Calculated properties

In the lab, TlSbO3 (P6322) shows a volume of 17.40 Å³/atom (diffraction). TlSbO3 in I4_132, no. 214 was studied in r2SCAN+rVV10, where its average volume per atom equals 15 Å³/atom.
LuBiO3 in Pnma was studied in r2SCAN+rVV10, where its average volume per atom equals 15 Å³/atom.
Within DFT (r2SCAN), OsB in I4/mmm is found to have an average volume per atom of 12 Å³/atom.
In the lab, Cs2Se3 (Cmc21) shows a volume of 37.86 Å³/atom (diffraction). Within DFT (r2SCAN), Cs2Se3 in Cmc2_1, no. 36 is found to have an average volume per atom of 39 Å³/atom.